First-principles data

- YGaO3 [Pm-3m], on the lattice of LaGaO3: HSE06 computed bandgap 4.16 eV
- triclinic TaNb2Si6 [P1, No. 1]: MVS computed bandgap 0.00 eV
- L1₂-ordered Pt3Ag: PBEsol average electron speed at the Fermi level 4.323 10⁵ m/s
- LaTiNO2 [Pmma]: PBEsol hole conductivity effective mass (directional harmonic mean) 0.424 mₑ
- triclinic CuFeBr2I2 [P1, No. 1]: WC largest local magnetic moment (spin contribution) 3.434 Bohr magnetons
- tetragonal Fe3Co3Pt2 [P4mm, No. 99]: MACE-MPA-0 (machine-learned potential) bulk modulus B 199 GPa
- rhombohedral Fe6InSi [R-3m, No. 166]: r²SCAN mass per unit volume 7.846 g/cm^3, average distance from each atom to its closest neighbor 2.395 Å, lattice constant a 4.168 Å, cell length c 20.18 Å, average nearest-neighbor distance at the 14-coordinate In site 2.761 Å
- NbAs2 [C2/m], started as C2/m: LDA average volume per atom 17.4 Å³/atom [expt.: volume = 18.01 Å³/atom (295 K, diffraction)]
- orthorhombic BaSc4O7 [Pmmn, No. 59]: SevenNet-l3i5 (machine-learned potential) average volume per atom 15.7 Å³/atom
- tetragonal MgAg2SiTe4 [I-42m, No. 121], under uniaxial strain of -1.5% in the [110] direction: M08-SO computed bandgap 2.98 eV
- Pt2CuSi [Fmmm]: r²SCAN average volume per atom 13.7 Å³/atom
- hexagonal Co7Pd [P-6m2, No. 187], biaxially strained by +1% in the (10-10) plane, cell otherwise fixed: TM magnetic moment 1.51 μB per atom
- tetragonal CaMnSb2 [P4/nmm, No. 129], +1.5% equibiaxial strain in (001): Hartree-Fock largest local magnetic moment (spin contribution) 4.723 Bohr magnetons
- CsTaF6 [R-3]: HSE06 computed bandgap 8.11 eV
- ZrPo [P63/mmc]: HSE06 computed bandgap 0.00 eV
- monoclinic Na6AsPS8 [Pm, No. 6], under uniaxial strain of -1% in the [001] direction: SG4 (remark: doubtful) hole conductivity effective mass (directional harmonic mean) 4.708 mₑ